DFT results

stannite Cu2CdSiTe4 (I-42m), +1% biaxial strain in the (110) plane; HSE06; average volume per atom: 28.6 Å3/atom
palladium copper antimonide PdCuSb2 (P-3m1, trigonal); HISS; average volume per atom: 20.0 Å3/atom
TaPt intermetallic (P4/mmm, tetragonal); r²SCAN; density of states within about 0.2 eV of the Fermi energy: 0.510 states/eV per atom; mean Fermi speed: 6.648 10⁵ m/s
ordered In0.5Ga0.5AlO3 (R3m, rhombohedral); PBEsol (remark: doubtful); hole effective mass (harmonic mean over directions): 1.653 m_0
Sb4Se4TeS (P2/m), -1.5% biaxial strain in the (001) plane, other dimensions held; rVV10; E_strained − E_unstrained: 4.426 meV atom⁻¹; mean in-plane stress σ∥ (positive = tensile): -1.704 GPa
ordered Ge2.5Si0.5N4 (F-43m, cubic); PBEsol; hole effective mass (harmonic mean over directions): 0.689 m_0; Voigt–Reuss–Hill shear modulus: 180.4 GPa; Hill Young's modulus EH: 435.5 GPa; stiffness matrix element C11: 408.9 GPa; stiffness matrix element C12: 166.8 GPa
half-Heusler ZrPdGe (F-43m); PBEsol (remark: doubtful); static k value: 22.6
barium silicide BaSi2 (P6/mmm, hexagonal), biaxially strained by -3% in the (11-20) plane; r²SCAN; lowest optical phonon frequency at Γ (imaginary shown as negative): -29.41 cm-1
Ba2Ir2Zn (R-3m); LDA; density of states within about 0.2 eV of the Fermi energy: 0.749 states/eV per atom
RbFeSe2 (C2/c), +1.6% biaxial strain in the (010) plane; mTASK; net magnetization: 0.00 μ_B/atom
Ca3SiF2 (Cmcm, orthorhombic); LDA; ΔHf: -2.26 eV atom⁻¹
ordered ZnS0.25Se0.75 (P-43m, cubic), under an applied pressure of 6 GPa; LDA; average volume per atom: 19.3 Å3/atom
Pd7Pb (I4/mmm); LDA (VWN); density of states within about 0.2 eV of the Fermi energy: 1.300 states/eV per atom
tungsten vanadium nitride WV3N4 (Pmm2, orthorhombic); r²SCAN; density of states within about 0.2 eV of the Fermi energy: 0.312 states/eV per atom
Cd4Se3O (Cm, monoclinic); r²SCAN; ρ: 5.799 g/cm3; average nearest-neighbor distance: 2.433 Å; a: 15.16 Å; b lattice parameter: 4.193 Å; c: 7.168 Å; conventional unit-cell parameter β: 118.0 °
SrCO3 (R3m), +1% uniaxial strain along [1-100]; HSE12s; average volume per atom: 12.9 Å3/atom; vs observed: unstrained SrCO3 (Pnma): volume 12.84 Å³/atom (diffraction)
hexagonal CdSe, biaxially strained by -1.5% in the (0001) plane; PBEsol; lowest optical phonon frequency at Γ (imaginary shown as negative): 31.70 cm-1
Rh2PtGa intermetallic (P4/mmm, tetragonal), fixed Rh2PtSn cell; PET-OMat-S (machine-learned potential) (remark: without LO-TO splitting); top zone-centre optical mode: 161 cm-1
MoRu4Al3 (P4/mmm); HSE06; average volume per atom: 13.5 Å3/atom
Pb2ClF5 (I4mm, tetragonal); HISS; computed electronic band gap: 3.83 eV
TiNb3Al4 intermetallic (Pm, monoclinic); rSCAN (remark: doubtful: it includes the strain energy of another functional's geometry); ΔHf: -0.34 eV atom⁻¹
manganese carbide Mn2C (I4/mcm, tetragonal); PET-OMat-S (machine-learned potential); highest zone-center phonon frequency of the computed cell: 505.6 cm-1
La3Tl3S3Te2Se (Cm, monoclinic); PBEsol; ΔHf: -1.35 eV atom⁻¹
V2CGa MAX phase; SOGGA11; ΔHf: -0.66 eV atom⁻¹